Computed values

## SrPdSb [No. 194]
PBEsol results
intrinsic resistivity at 300 K: 39.2 μΩ cm

## Co2C [No. 58], uniaxial [100] strain of +2.4%
PBEsol results
near-Fermi-level density of states (DOS, window half-width ≈ 0.2 eV): 1.001 states/eV per atom
elastic strain energy: 3.506 meV atom⁻¹
tension-positive uniaxial stress: 5.280 GPa

## Na2LiVS2Se2 [P2]
PET-MAD-S 1.6 (machine-learned potential) results
bulk modulus: 9 GPa

## TiW3CN3 [No. 38]
MACE-MPA-0 (machine-learned potential) results
bulk modulus: 429 GPa

## BaCa8P6 [No. 148]
r2SCAN results
average volume per atom: 28.1 Å^3/atom

## Pt5Au [No. 123]
MS1 results
average volume per atom: 15.1 Å^3/atom

## InS [No. 58], ε_biax = -1.2% in the (100) plane
r2SCANh results
remark: doubtful: the result may owe much to the strain of another method's geometry
calculated energy band gap: 2.50 eV
experiment: unstrained InS (orthorhombic, Pnnm): band gap = 1.9 eV

## Y2SSe2 [No. 71]
PET-MAD-S 1.6+D3(BJ) (machine-learned potential) results
isotropic shear modulus μ (Hill approximation): 29.12 GPa
polycrystalline Young's modulus (Hill): 72.50 GPa
isotropic Poisson ratio (VRH): 0.245
longitudinal acoustic velocity (polycrystalline average): 4.391 km s⁻¹
speed of sound (shear waves, polycrystal): 2.553 km s⁻¹
θ_D from the mean sound velocity: 279.9 K

## Ag4Al [No. 71], pressurized to 5 GPa
WC results
near-Fermi-level density of states (DOS, window half-width ≈ 0.2 eV): 0.236 states/eV per atom

## PtPd2 [No. 164], ε_biax = +2% in the (0001) plane
PBEsol results
average volume per atom: 15.0 Å^3/atom

## K2Se [Pnma]
r2SCAN+D4 results
remark: without LO-TO splitting
highest-frequency Γ mode without LO–TO splitting: 161 cm⁻¹

## TiSn [No. 194]
PBEsol results
remark: without LO-TO splitting
highest-frequency Γ mode without LO–TO splitting: 273 cm⁻¹

## AgHfZn4 [No. 191]
PET-OMAD-S (machine-learned potential) results
ΔE_f: -0.17 eV per atom

## HfZrSe2Te2 [Cm], +3% biaxial strain in the (100) plane
r2SCAN+D3(BJ) results
minimum optical phonon frequency ω_min at the Γ point (imaginary modes negative): 58.44 cm⁻¹

## HfVAl2 [No. 139]
PBEsol results
ρ_0λ averaged over transport directions: 11.99 10⁻¹⁶ Ω m²
in-plane ρλ product: 11.92 10⁻¹⁶ Ω m²
c-axis resistivity scaling figure of merit (ρ_0λ): 12.13 10⁻¹⁶ Ω m²
isotropic Poisson ratio (VRH): 0.296

## RuCoNiAl3 [P4mm]
HSE06 results
remark: without LO-TO splitting
highest-frequency Γ mode without LO–TO splitting: 416 cm⁻¹

## Sc2GeSb [No. 166], same cell size and shape as Sc2SnSb
r2SCAN results
remark: without LO-TO splitting
highest-frequency Γ mode without LO–TO splitting: 210 cm⁻¹

## La2O3 [R-3c]
PBEsol results
average volume per atom: 17.2 Å^3/atom
experiment: La2O3 (Ia-3): volume = 18.62 Å³/atom (diffraction)

## Mg3ZnS2Te2 [No. 25]
PET-MAD-S 1.6 (machine-learned potential) results
remark: without LO-TO splitting
highest-frequency Γ mode without LO–TO splitting: 348 cm⁻¹

## D022 TaPt3 [I4/mmm]
MACE-MPA-0 (machine-learned potential) results
remark: without LO-TO splitting
highest-frequency Γ mode without LO–TO splitting: 140 cm⁻¹

## Mg2Zn4Se3S2Te [No. 1]
r2SCAN+SOC results
ΔE_f: -1.03 eV per atom

## D022 VPd3, ε_biax = -2% in the (001) plane
HISS results
magnetic moment per atom: 0.66 μB per atom

## Mg3ZnGe4As8 [No. 1]
PBEsol results
average volume per atom: 24.1 Å^3/atom

## W2AgRh [No. 25]
HSE06 results
calculated energy band gap: 0.00 eV